In experiments on PbTe3Tl4 (I4/mcm), the volume is 31.96 Å³/atom (diffraction).
Task: estimate the HSE result for PbTe3Tl4 (#140).
Answer: volume 33.4 Å³/atom

In experiments on GeI2 (P-6m2), the volume is 32.94 Å³/atom (diffraction).
Q: What does B3LYP give for CdI2-type GeI2 (P-3m1) (remark: it relaxed far from the starting structure)?
A: The volume is 63.8 Å³/atom.

As measured, SnSe2 (P-3m1) has a formation enthalpy of -124.7 kJ/mol, or -0.4308 eV/atom (298 K).
Task: estimate the optB86b-vdW result for 1T-tin diselenide.
Answer: energy of formation -0.34 eV/atom

In experiments on LaCoGe3 (I4mm), the volume is 18.67 Å³/atom (diffraction).
Q: What does GGA-PBEsol give for LaCoGe3 (I4mm)?
A: The volume is 18.1 Å³/atom.

Measurements on AgBiP2S6 (P-1) find a band gap of 1.7 eV (powder, 295 K, diffuse reflectance).
Task: estimate the G0W0@PBE result for AgBiP2S6 (#2) (on the r2SCAN+rVV10 structure).
Answer: calculated least direct gap 2.16 eV

In the lab, Mo (Im-3m) shows a bulk modulus of 261 GPa (293 K).
Task: estimate the AM05 result for body-centered cubic molybdenum.
Answer: bulk modulus 284 GPa

In the lab, S4TaTl3 (I-43m) shows a volume of 28.20 Å³/atom (diffraction).
Q: What does vdW-DF2 give for S4TaTl3 (#217)?
A: The volume is 32.4 Å³/atom.

As measured, Ca (Fm-3m) has a bulk modulus of 17.2 GPa.
Q: What does PBEsol, Reuss's bound at 300 K, on the crystal relaxed again in that give for fcc calcium?
A: The bulk modulus is 17 GPa.

Q: What does optB88-vdW give for chalcopyrite CdSnAs2 (I-42d)?
A: The bulk modulus is 49 GPa.

Experimentally, Mo2N (fcc, Fm-3m) has a Young's modulus of 401 GPa (film, nanoindentation).
Task: estimate the AM05 result for dimolybdenum nitride (#141).
Answer: isotropic shear modulus 117 GPa, isotropic Young's modulus 314 GPa, isotropic Poisson's ratio 0.338, elastic constant C11 609 GPa, elastic constant C12 160 GPa and elastic constant C13 239 GPa

When YCl3 (C2/m) is measured, the formation enthalpy is -2.5911 eV/atom (single crystal, 298 K).
Task: estimate the PBE0 result for yttrium chloride (#12).
Answer: energy of formation -2.51 eV/atom

Measurements on C (P63/mmc) find a = 2.46, c = 6.75 Å (graphite (A9)).
Task: estimate the vdW-DF3-opt2 result for graphite (carbon) (#194).
Answer: lattice constant a 2.463 Å and lattice constant c 6.601 Å

Experimentally, LaOCl (P4/nmm) has a formation enthalpy of -1028 kJ/mol, or -3.551 eV/atom (powder, 298 K, oxide melt drop solution calorimetry).
Q: What does GGA-PBEsol give for tetragonal LaOCl (P4/nmm)?
A: The energy of formation is -3.24 eV/atom.

Q: What does r2SCAN+rVV10 give for L12 LaPd3?
A: The cohesive energy is 5.21 eV per atom.

Experiment gives SrTiO3 (Pm-3m) a highest zone-centre phonon of 546 cm⁻¹ (cubic perovskite, earlier experimental reports).
Task: estimate the PET-OMAD, harmonic, on a structure that the potential relaxed and DFT didn't result for cubic strontium titanate (#221) (remark: without LO-TO splitting).
Answer: top optical phonon 520 cm-1

Q: What does r2SCAN+rVV10 give for MoO7SeZn2 (#4)?
A: The cohesive energy is 4.56 eV per atom.

As measured, NbO2 (I41/a) has a formation enthalpy of -795 kJ/mol, or -2.747 eV/atom (298 K).
Q: What does r2SCAN+rVV10 give for α-niobium dioxide (#88)?
A: The energy of formation is -2.83 eV/atom.

When Sb2S3 (Pnma) is measured, the bulk modulus is 26.9 GPa (pressure-volume equation of state).
Q: What does rev-vdW-DF2 give for stibnite Sb2S3 (Pnma)?
A: The bulk modulus is 30 GPa.

Experimentally, EuPd2Si2 (I4/mmm) has a = 4.242, c = 9.88 Å (295 K, synchrotron powder X-ray diffraction).
Task: estimate the PBE+D3 result for EuPd2Si2 (#139).
Answer: lattice constant a 4.167 Å and lattice constant c 9.945 Å

Experiment gives ErPt2 (Fd-3m) a formation enthalpy of -323.3 kJ/mol (powder, direct synthesis calorimetry).
Q: What does GGA-PBE give for ErPt2 (Fd-3m)?
A: The energy of formation is -1.11 eV/atom.

When Hf (P63/mmc) is measured, a = 3.188, c = 5.042 Å (HCP).
Q: What does r²SCAN give for hcp Hf (P63/mmc)?
A: The lattice constant a is 3.198 Å and the lattice constant c is 5.047 Å.

In the lab, CeCoIn5 (P4/mmm) shows a bulk modulus of 78.2 GPa (tetragonal HoCoGa5 type, powder, 295 K, high-pressure x-ray diffraction).
Task: estimate the vdW-DF2 result for CeCoIn5 (#123).
Answer: bulk modulus 47 GPa

Q: What does MS2 give for molybdenum diiodide (#64)?
A: The spin moment of Mo is 0.00 μB.

Task: estimate the RPBE result for K2S5Sn2 (#15).
Answer: lattice constant a 11.394 Å, lattice constant b 8.334 Å, lattice constant c 11.911 Å and cell angle β 108.23 degrees